## Zn2AsI in R3m
WC results
shear modulus (Hill average): 15.58 GPa
Young's modulus (Hill average): 40.69 GPa
elastic constant C11: 82.65 GPa
elastic constant C12: 35.52 GPa
elastic constant C13: 12.60 GPa

## gallium arsenide (GaAs)
bond-order (force field) results
shear modulus (Hill average): 40.84 GPa
Young's modulus (Hill average): 103.8 GPa
energy relative to the wurtzite structure: 0.00 meV/atom
expt.: shear modulus 46.6 GPa, Young's modulus 116 GPa

## scandium disilicate (Sc2Si2O7) in C2/m, cell parameters taken from Er2Si2O7
GGA-PBEsol results
shear modulus (Hill average): 51.74 GPa
Young's modulus (Hill average): 132.4 GPa
Poisson's ratio (Hill average): 0.280
longitudinal speed of sound in a polycrystal: 7.458 km/s
transverse speed of sound in a polycrystal: 4.124 km/s
expt.: unstrained Sc2Si2O7 (beta (type C), C2/m): Young's modulus 229 GPa (ceramic, 300 K, nanoindentation)

## Cd3STe2 in P3m1
Stillinger-Weber (force field) results
shear modulus (Hill average): 24.13 GPa
Young's modulus (Hill average): 61.92 GPa
elastic constant C11: 81.07 GPa
elastic constant C12: 31.57 GPa
elastic constant C13: 29.01 GPa
elastic constant C33: 86.99 GPa

## silica (SiO2) in P4_2/mnm, cell parameters taken from GeO2
SevenNet-0 (machine-learned potential) results
shear modulus (Hill average): 91.24 GPa
Young's modulus (Hill average): 202.7 GPa
elastic constant C11: 170.4 GPa
elastic constant C12: -34.62 GPa
elastic constant C13: 102.4 GPa
elastic constant C33: 327.3 GPa
expt.: unstrained SiO2 (amorphous): shear modulus 30 GPa (288 K, fibre); unstrained SiO2 (amorphous, vitreous silica): Young's modulus 75 GPa

## Sc2In3GaN6 in Cm
PET-OMat-S (machine-learned potential) results
shear modulus (Hill average): 90.51 GPa
Young's modulus (Hill average): 227.9 GPa

## TaNbN2 in Pmm2
PET-OMat-S (machine-learned potential) results
shear modulus (Hill average): 219.9 GPa
Young's modulus (Hill average): 540.2 GPa
Poisson's ratio (Hill average): 0.228
longitudinal speed of sound in a polycrystal: 7.415 km/s
transverse speed of sound in a polycrystal: 4.400 km/s
elastic Debye temperature: 651.7 K

## Pb2NbRuO6 in P4/mmm
SevenNet-l3i5 (machine-learned potential) results
shear modulus (Hill average): 62.88 GPa
Young's modulus (Hill average): 167.1 GPa
elastic constant C11: 281.0 GPa
elastic constant C12: 96.82 GPa
elastic constant C13: 103.6 GPa
elastic constant C33: 292.2 GPa

## CuAu-I ordered InGaAs2 in P-4m2
PBE+D3 results
remark: doubtful
shear modulus (Hill average): 29.58 GPa
Young's modulus (Hill average): 75.72 GPa
Poisson's ratio (Hill average): 0.280
Vickers hardness (empirical estimate): 4.467 GPa
longitudinal speed of sound in a polycrystal: 4.280 km/s
transverse speed of sound in a polycrystal: 2.366 km/s

## CsKCdSe2 in P-4m2, on the lattice of CsKMgSe2
vdW-DF-C09 results
shear modulus (Hill average): 7.78 GPa
Young's modulus (Hill average): 21.51 GPa
elastic constant C11: 39.56 GPa
elastic constant C12: 23.60 GPa
elastic constant C13: 24.04 GPa

## CdZnS2 in P3m1
GGA-PBE results
shear modulus (Hill average): 22.65 GPa
Young's modulus (Hill average): 60.22 GPa
elastic constant C11: 87.00 GPa
elastic constant C12: 44.29 GPa
elastic constant C13: 38.83 GPa

## Ge2SSe in R3m
MACE-MPA-0 (machine-learned potential) results
shear modulus (Hill average): 17.68 GPa
Young's modulus (Hill average): 46.03 GPa
Poisson's ratio (Hill average): 0.302
longitudinal speed of sound in a polycrystal: 3.615 km/s
transverse speed of sound in a polycrystal: 1.925 km/s
elastic Debye temperature: 227.5 K

## Pb3SSe2 in P-3m1
LDA results
shear modulus (Hill average): 35.63 GPa
Young's modulus (Hill average): 89.58 GPa
elastic constant C11: 106.9 GPa
elastic constant C12: 31.00 GPa
elastic constant C13: 46.99 GPa
elastic constant C33: 89.50 GPa

## GeSc2Te4 in Cccm
PET-OMAD-S (machine-learned potential) results
shear modulus (Hill average): 29.00 GPa
Young's modulus (Hill average): 72.33 GPa
highest zone-centre vibration of the computed cell: 240.7 cm⁻¹
energy relative to the I-4m2 order: 14.42 meV/atom

## CGeSi4 in Imm2
GFN1-xTB (tight binding) results
shear modulus (Hill average): 55.12 GPa
Young's modulus (Hill average): 141.8 GPa
Poisson's ratio (Hill average): 0.286
Vickers hardness (empirical estimate): 8.324 GPa
longitudinal speed of sound in a polycrystal: 7.816 km/s
transverse speed of sound in a polycrystal: 4.277 km/s

## Pt4Ge3Si3 in Pm
SevenNet-0 (machine-learned potential) results
shear modulus (Hill average): 18.53 GPa
Young's modulus (Hill average): 52.55 GPa